DFT results

formula & space group & case & theory & V/N [A^3/atom] & experimental value \\
\hline
monoclinic NaInCr2O8 & C2/m & - & DFT (PBEsol) & 14.5 & - \\
C3H9ClGe & P21/m & - & rVV10 & 10.9 & - \\
monoclinic SnGe2SSe5 & Cm & +0.8% (001) biaxial strain & HSE06+D3 & 24.2 & - \\
triclinic C9H7As3 & P-1 & - & rVV10 & 13.6 & - \\
hexagonal BaAgBi & P6_3/mmc & +3% (11-20) biaxial strain & r²SCAN+D3(BJ) & 34.0 & unstrained BaAgBi (P63/mmc): volume = 32.17 Å³/atom (293 K, diffraction) \\
monoclinic ordered Zr0.75Ti0.25CoGe & Pm & uniaxial strain ε = +1.6% along [100] & MACE-MPA-0 (machine-learned potential) & 15.3 & - \\
tetragonal TiNi2Pt & P4/mmm & +1.5% (001) biaxial strain & DFT (PBEsol) & 12.7 & - \\
HfMo2N2 & Immm & - & HSE06 hybrid DFT & 11.8 & - \\